DFT results

Mn₂Ti₈ZrHf in P-1, #2 by DFT-r2SCAN -> average DOS within approximately ±0.4 eV of the Fermi level 0.860 states/eV per atom, Γ-point frequency of the computational cell's topmost phonon branch 295.0 cm⁻¹, alloy formation enthalpy from the C2/m parent compounds ZrTi₄Mn and HfTi₄Mn 0.049 meV per atom
B1 CaO, +3% [110] uniaxial strain by DFT-PBEsol -> atomic volume 14 Å3/atom; vs experiment: unstrained CaO (Fm-3m): volume 13.92 Å³/atom (298 K, diffraction)
Sc₂Se₂S in Immm, #71 by DFT-r2SCAN -> Γ-point frequency of the computational cell's topmost phonon branch 309.7 cm⁻¹
CGe2Pb2Si3 in C2 by DFT-HSE06 -> ΔH_f 0.4 eV per atom
Pb₃BeSTe₃ in R3m, #160 by DFT-r2SCAN -> atomic volume 34 Å3/atom
SnAu₂BaS₂Se₂ in C2, #5 by RPA@r2SCAN -> ΔH_f -0.9 eV per atom
InBiSb₂Te₆ in R3m, #160 by DFT (LDA) -> average DOS within approximately ±0.2 eV of the Fermi level 0.080 states/eV per atom
1T-HfSe₂, [1-100], [0001] shear strain component = +3% by rVV10 (remark: without LO-TO splitting) -> highest Γ-point phonon frequency 206 cm⁻¹
InCu₂ in C2/c, #15 by DFT-HSE06 -> atomic volume 15 Å3/atom
KFrI₂ in R-3m, #166 by DFT-PBEsol -> lowest zone-centre optic mode frequency (negative when imaginary) 45.86 cm⁻¹
Pt₂Ti₃Si in P4/mmm, #123, lattice fixed to that of Ti₃Pt₂Ga by DFT-r2SCAN -> average DOS within approximately ±0.2 eV of the Fermi level 0.873 states/eV per atom
Heusler ZrAu2In in Fm-3m by DFT-r2SCAN (remark: without LO-TO splitting) -> highest Γ-point phonon frequency 132 cm⁻¹
CdCaAsH in P6₃mc, #186, +0.5% [11-20] uniaxial strain by optB88-vdW -> atomic volume 21 Å3/atom
SiGeCl4 in Pmn21, +3% biaxial strain in the (100) plane by HSE06+D3 -> longest Ge bond length in the first coordination shell 2.408 Å, ε_zz (z normal to the (100) plane) -0.314 %
MgLi₂BrCl₃ in Amm2, #38 by DFT-PBEsol -> orientationally averaged electronic relative permittivity ε_r,∞ 3.107, isotropically averaged refractive index n(λ → ∞) 1.763
SnCl₃Br in Pmn2₁, #31 by r2SCAN+D3(BJ) -> atomic volume 33 Å3/atom